Calculated properties

| formula | space group | case | measured | theory | remark | result |
|---|---|---|---|---|---|---|
| ordered AlP₀.₅Sb₀.₅ | No. 156 | (112̄0)-oriented surface, 6.1-Å-thick slab | - | HSE06@PBE | - | ionization energy 5.47 eV |
| PdCoSi4 | P4/mmm | Au substituting for Pd, 1 in 4 | - | LAK | doubtful: it includes the strain energy of another functional's geometry | ΔE_sub 1.37 eV |
| CuSe2 | Pnnm | (100) surface, 15.0 Å film | - | PBEsol | - | DOS near E_F (about ±0.2 eV) 0.444 states/eV per atom |
| Hf₂Si₂PI | No. 99 | neutral Si_P, 24 atoms per supercell | - | PBEsol | - | average outward relaxation of the first-neighbor shell around the defect 0.041 Å; largest atomic shift in the host crystal 0.064 Å |
| TiNbC2 | R-3m | (11-20) surface, 7.7 Å film | - | PBEsol | - | average nearest-neighbor distance 2.107 Å; film thickness measured between the outermost atomic centers 6.153 Å; smallest interatomic separation 2.025 Å |
| ordered Hf₀.₅Ti₀.₅O₂ | No. 4 | (100)-oriented surface, 4.9-Å-thick slab | - | HSE06 | - | calculated E_g (direct) 4.295 eV |
| Fe₆SSe₅ | No. 6 | nanosheet, thickness of 2 layers | - | rev-vdW-DF2 | doubtful | average nearest-neighbor distance 2.249 Å; separation of the outermost nuclei along the surface normal 8.245 Å; mean layer spacing 5.418 Å |
| HfSrSe₆ | - | nanosheet | - | MS2 | doubtful | DOS near E_F (about ±0.4 eV) 0.303 states/eV per atom |
| GaAl₂InO₆ | No. 146 | Mg_In, substitution level 1/4 | - | PBE | - | lattice constant a 5.043 Å; lattice constant c 13.48 Å; average distance from the dopant site to its 6 nearest neighbors 2.129 Å; relative change in volume per atom -1.101 % |
| B1 InN | - | (001)-oriented surface, 14.0-Å-thick slab | - | PBE | doubtful: it includes the strain energy of another functional's geometry | surface energy per unit area 0.68 J/m² |
| Hf₃SSe₃Te₂ | No. 8 | nanosheet, thickness of 2 layers | - | r2SCAN+D3(BJ) | - | ionization energy 5.10 eV |
| SiGe₂N₄ | No. 11 | neutral V_Si, 28 atoms per supercell | - | PBEsol | - | total spin moment m_s of the cell 4 Bohr magnetons; max. atomic spin moment m_s 0.622 Bohr magnetons |
| Al₄GaP₄As | No. 8 | neutral V_Al (site 1 of 4), 30 atoms per supercell | - | PBE | doubtful: the moment doesn't fit the electron count, so bands are partly filled on this k-mesh | total spin moment m_s of the cell 1.735 Bohr magnetons; max. atomic spin moment m_s 0.238 Bohr magnetons |
| In4Al3GaSb8 | I-4m2 | - | - | PET-MAD-S 1.6+D3(BJ) (machine-learned potential) | - | V/N 31.5 Å³/atom |
| Al₄Pt₂Ir | No. 8 | - | - | LDA | doubtful: it includes the strain energy of another functional's geometry | ΔE_mix vs. C2/m Ir₃Al₄ and C2/m Pt₃Al₄ 7.342 meV atom⁻¹ |
| NiIr3 | Pm-3m | - | - | PBE | - | calculated band gap 0.00 eV |
| ordered Mg₀.₅Cd₀.₅Ag | No. 225 | - | a = 6.639 Å (diffraction) | r²SCAN | - | lattice constant a 6.640 Å |
| PdTiGe | No. 189 | (101̄0)-oriented surface, 7.6-Å-thick slab | - | r²SCAN | doubtful | DOS near E_F (about ±0.2 eV) 0.529 states/eV per atom |
| CaCuF4 | I4/mcm | neutral Cu vacancy, 24-atom cell | - | PBE | - | average outward relaxation of the first-neighbor shell around the defect 0.299 Å; largest atomic shift in the host crystal 0.310 Å |
| CuO | P42/mmc | (101) surface, 7.6 Å film | - | PBE+D3(BJ) | - | DOS near E_F (about ±0.2 eV) 0.671 states/eV per atom |
| TiZr₃Ge₄Si₄ | No. 21 | - | - | r²SCAN | - | V/N 16.8 Å³/atom |
| ordered Si₀.₅Ge₀.₅O₂ | No. 1 | - | - | rigid-ion Morse (force field) | - | V/N 20.1 Å³/atom |
| schreibersite (Fe₃P) | - | S_P, x_S = 25% | - | HSE06 | - | total spin moment m_s of the cell 33.08 Bohr magnetons; max. atomic spin moment m_s 3.081 Bohr magnetons |
| YIrC2 | Amm2 | (010) surface, 11.6 Å film | - | PBE | - | E_vac − E_F 4.16 eV |